First-principles data

MoN₂Zr in #187
functional: r2SCAN
electronic density of states near the Fermi level (within about 0.2 eV): 0.365 states/eV per atom
average band velocity magnitude at EF: 4.524 10⁵ m/s

antifluorite dipotassium oxide, +0.8% uniaxial strain along [111]
functional: AM05
calculated bandgap energy: 2.0 eV

S₂SeSn₂Te in #156, +2% biaxial strain in the (0001) plane
functional: PBE
electronic density of states near the Fermi level (within about 0.2 eV): 0.225 states/eV per atom

Bi₂Mg₄P₂Pb in #123
functional: MACE-MPA-0 (machine-learned potential)
GH: 13.20 GPa
Young's modulus (Voigt–Reuss–Hill average): 35.82 GPa
C11: 65.95 GPa
C12: 34.38 GPa
C13: 31.00 GPa
C33: 53.40 GPa

cubic PbTiO3 in Pm-3m
functional: HSE03
calculated bandgap energy: 2.5 eV

HfN₄NbTi₂ in #25
functional: WC
electronic density of states near the Fermi level (within about 0.2 eV): 0.399 states/eV per atom

Hf3Si3N8 in Imm2
functional: r2SCAN
volume: 11 Å³ per atom

cubic BaFeO3 in Pm-3m, spins alternating (111) planes
functional: PBE
volume: 13 Å³ per atom
experiment: BaFeO3 (R3m): volume 13.08 Å³/atom (293 K, diffraction)

N₄Nb₂TaV in #160
functional: SCAN
volume: 10 Å³ per atom

O₈V₃W in #12
functional: SCAN
remark: doubtful: it includes the strain energy of another functional's geometry
formation enthalpy: -2.6 eV per atom

HgTe₂Zn in #156
functional: PBE
wavenumber of the lowest-lying optical phonon at the Brillouin zone centre (negative if imaginary): 27.28 1/cm

Sr2HfSnO6 in P4/mmm
functional: PBEsol
C33: 342.9 GPa
C44: 83.14 GPa

O₆RuSr₂Ti in #123, +2.4% biaxial strain in the (100) plane
functional: r2SCAN
calculated bandgap energy: 0.0 eV

α-nickel monosulfide
functional: LDA
volume: 12 Å³ per atom
experiment: volume 13.60 Å³/atom (diffraction)

C₂SiZr in #156, on the lattice of NbSiC2
functional: PBE
calculated bandgap energy: 0.5 eV

In2VPO8 in Amm2, +1.2% biaxial strain in the (001) plane
functional: MS2
hole conductivity effective mass (directional harmonic mean): 1.603 m0